## cubic potassium hexabromoplatinate(IV), +3% equibiaxial strain in (001), other strain components zero
HSE06@PBE results
calculated smallest direct gap: 2.002 eV

## La₂ScAlO₆ in I4/m, #87, ε_biax = +2% in the (001) plane
DFT-PBE results
volume: 12.7 Å³/atom

## Fe₂MnNi₂ in I4mm, #107
PET-OMat-S (machine-learned potential) results
lowest optical phonon at the zone centre (negative if imaginary): 111.1 cm⁻¹

## ScIrAs in P6̄2m, #189
DFT (LDA) results
volume: 15.9 Å³/atom

## NaNbS₂ in P6₃/mmc, #194
DFT-r2SCAN results
volume: 17.9 Å³/atom
lab value: volume 17.81 Å³/atom (diffraction)

## CSi₅N₈ in I4̄, #82
PET-MAD-S 1.6 (machine-learned potential) results
remark: without LO-TO splitting
highest zone-center phonon frequency: 1001 cm-1

## LuCu6Al6 in Immm
PET-OMat-S (machine-learned potential) results
volume: 14.4 Å³/atom

## ScInO₃ in R32, #155
DFT-PBEsol results
lattice constant a: 5.399 Å
lattice constant c: 14.45 Å
density: 5.677 g/cm³
mean distance to the nearest neighbour: 2.092 Å

## TaSiC₂ in Pm, #6, ε_biax = -1% in the (001) plane
MACE-MPA-0 (machine-learned potential) results
volume: 12.1 Å³/atom

## Zr₂Mn₃Si in Ama2, #40
DFT-PBE results
largest spin moment on one atom: 1.330 μB

## NiCuAl in P3m1, +1.2% biaxial strain in the (10-10) plane
DFT-PBEsol results
volume: 12.2 Å³/atom

## cubic SrTiO3 in Pm-3m, +1.2% uniaxial strain along [111]
GW (G0W0@PBEsol) results
calculated smallest direct gap: 3.664 eV
lab value: unstrained SrTiO3 (cubic perovskite, Pm-3m): smallest direct gap 3.77 eV (single crystal, 300 K, spectroscopic ellipsometry)

## Cu3Au-type PdCu₃, ε_biax = -1% in the (001) plane
MEAM (force field) results
remark: without LO-TO splitting
highest zone-center phonon frequency: 217 cm-1

## Y₂ScInN₄ in I4̄m2, #119, ε_biax = +3% in the (001) plane
DFT-HSE06 results
calculated smallest direct gap: 1.863 eV

## ordered Sn₀.₁₂₅Si₀.₃₇₅Ge₀.₅ in Cm, #8, ε_biax = +1.5% in the (100) plane
DFT-r2SCAN results
density of states within about 0.2 eV of the Fermi level: 0.018 states/eV per atom
energy relative to the unstrained cell: 5.725 meV/atom
mean in-plane stress, positive in tension: 2.587 GPa

## MgZnO2 in P3m1, P3m1 order with 33% unlike pairs
DFT-PBEsol results
volume: 11.9 Å³/atom

## GeSi₁₃ in R3, #146
DFT-r2SCAN results
transverse speed of sound in a polycrystal: 5.157 km/s
elastic Debye temperature: 621.9 K

## Ba₂SnTiO₆ in P4/mmm, #123, uniaxial strain ∥ [100]: +3%, transverse dimensions constant
DFT-PBE results
mean distance to the nearest neighbour: 2.204 Å
shortest distance from Ti to its first shell of neighbours: 1.967 Å
longest distance from Ti to its first shell of neighbours: 2.121 Å

## 1T-rhodium ditelluride
vdW-DF2 results
remark: doubtful: it relaxed to a cell whose proportions differ from the given one's by over 8%
volume: 29.3 Å³/atom
lab value: RhTe2 (Pa-3): volume 22.27 Å³/atom (diffraction)

## ordered PbS₀.₅Se₀.₅ in P4/mmm, #123
DFT-HSE06 results
calculated band gap: 0.81 eV
lab value: PbS0.5Se0.5 (alloy, Fm-3m): band gap 0.33 eV (300 K)

## CaGa₂Se₄ (calcium selenogallate) in I4̄, #82
DFT (LDA) results
volume: 24.6 Å³/atom
lab value: CaGa2Se4 (Fddd): volume 25.00 Å³/atom (diffraction)

## ZrPt₃SSe₇ in P3m1, #156, using the TiPt₃SSe₇ cell parameters
PBE+D3(BJ) results
mean distance to the nearest neighbour: 2.529 Å
mean distance from the Zr site to its 6 nearest neighbours: 2.628 Å

## Sr₃ZrHfTiO₉ in Amm2, #38
DFT-PBEsol results
calculated band gap: 2.59 eV

## Cs₃Sb (cesium antimonide) in Fm3̄m, #225, under an applied pressure of 2 GPa
DFT-PBE results
calculated smallest direct gap: 1.154 eV
lab value: Cs3Sb (alloy, Fd-3m) at ambient pressure: band gap 1.6 eV (300 K)